formula	space group	system	method	remark	result	experiment
magnesium chromium oxide (MgCrO4)	C2/m	-	r2SCAN+rVV10	-	calculated band-gap energy 2.63 eV	-
Rh2In3 intermetallic	P-3m1	-	PBEsol	-	elastic shear modulus 47 GPa; Young modulus 127 GPa	-
Ni4Al4O4(AsO3)(AsO4)3	P1	-	r2SCAN+U	-	calculated band-gap energy 3.24 eV	-
Rb4Na3LiCa8I24	Cm	-	r2SCAN+rVV10	-	atomic volume 42.7 Å³/atom	-
La4Rh3 intermetallic	I-43d	-	r2SCAN+rVV10	-	theoretical density 8.07 g/cm^3; E_coh 5.62 eV/atom; electronic DOS g(EF) 0.719 per eV per atom	-
Bi3AsO6	P-1	-	r²SCAN	-	theoretical density 7.33 g/cm^3; E_coh 3.97 eV/atom	-
MgPH	C2	carriers: holes	HSE06 with spin-orbit coupling where it matters, averaged at 300 K, over all directions	-	HSE06 mean hole effective mass mh* 1.01 m_e	-
Mg2Pd7CdB2	Cmmm	-	r²SCAN	-	elastic shear modulus 37 GPa; Young modulus 102 GPa	-
Ca5V3O13	P-3	no spin	r2SCAN+U	-	formation energy per atom -2.98 eV/atom	-
CsNa2SrPd6B2	P6/mmm	-	r²SCAN	-	theoretical density 6.72 g/cm^3; decomposition energy ΔEd (compound minus competing phases) 38 meV atom⁻¹; E_coh 3.81 eV/atom; electronic DOS g(EF) 0.22 per eV per atom	-
ZrRuPo	F-43m	-	HSE06	-	calculated band-gap energy 0.49 eV	-
Na8Ta9N18	C2/m	-	r²SCAN	the magnetic order is undecided	maximum atomic magnetic moment μ_max 0.14 Bohr magnetons; magnetisation μ0M 0.02 T; absolute DOS spin polarization at EF 23 %	-
zircon-type NbBO4	-	-	HSE06	-	formation energy per atom -2.67 eV/atom	-
MnFe6Co4Al intermetallic	Pmma	(0 0 1) face	r²SCAN	-	WF 3.68 eV	-
GaVI2Br	Cmcm	-	r2SCAN+rVV10	-	atomic volume 33.3 Å³/atom	-
CuPb2Bi2 intermetallic	P4bm	-	r²SCAN	-	magnetic moment per atom 0.00 Bohr magnetons per atom	-
barium mercury selenide (BaHgSe2)	Pnma	-	r2SCAN+rVV10	-	magnetic moment per atom 0.00 Bohr magnetons per atom	-
ZrPt3 intermetallic	P63/mmc	-	r²SCAN	-	theoretical density 17.24 g/cm^3; E_coh 6.78 eV/atom; electronic DOS g(EF) 0.178 per eV per atom	-
LaAc3O3(O2)3	P-1	-	HSE06	-	calculated minimum direct band gap 5.05 eV; calculated fundamental gap including spin–orbit effects 4.92 eV; theoretical density 7.81 g/cm^3; decomposition energy ΔEd (compound minus competing phases) 57 meV atom⁻¹	-
Sc2HgB3	P-3m1	-	r²SCAN	-	decomposition energy ΔEd (compound minus competing phases) 35 meV atom⁻¹; electronic DOS g(EF) 0.45 per eV per atom	-
iridium platinum phosphide (Ir3Pt5P3)	R3m	-	r²SCAN	-	magnetic moment per atom 0.00 Bohr magnetons per atom	-
lutetium hafnium tantalum oxide (LuHfTaO6)	P212121	-	HSE06	-	atomic volume 12.2 Å³/atom	-
copper titanium selenide (Cu4TiSe4)	I-42m	-	HSE06	-	calculated band-gap energy 2.12 eV	Cu4TiSe4 (cubic, sulvanite-related 2x2x2 superstructure, F-43c): band gap 1.15 eV (film, spectroscopic ellipsometry)
ruthenium gallium aluminum germanide (Ru4GaAl4Ge)	Amm2	-	r²SCAN	-	magnetic moment per atom 0.00 Bohr magnetons per atom	-
barium beryllium zinc silicide (Ba3Be2ZnSi3)	P-62m	-	r²SCAN	-	average energy of a set of vacancies 1.68 eV	-
Na3LaH2O2	I4/mmm	-	an estimate of Ce³⁺'s light (PBEsol ΔSCF and a learned potential's force constants)	-	estimated Stokes shift of the Ce³⁺ emission 0.28 eV; estimated FWHM of each of the two Ce³⁺ emission bands at 300 K 267 meV	-
sodium tin selenide (Na4SnSe4)	P-421c	-	r2SCAN+rVV10	-	atomic volume 26.3 Å³/atom	-
Ga2Ge2O7	P-1	-	r²SCAN	-	atomic volume 9.6 Å³/atom	-
BaLaBeO3F	P-6m2	-	r2SCAN+rVV10	-	theoretical density 5.20 g/cm^3; decomposition energy ΔEd (compound minus competing phases) 299 meV atom⁻¹; E_coh 6.08 eV/atom	-
β-GaAlO3	-	-	HSE06	-	formation energy per atom -2.56 eV/atom	-
scandium aluminum carbide (Sc2Al2C3)	R-3m	-	HSE06	-	magnetic moment per atom 0.00 Bohr magnetons per atom	-
Mg3Se2S	C2	-	DD-r2SCANH with spin-orbit coupling	-	calculated band-gap energy 4.75 eV	-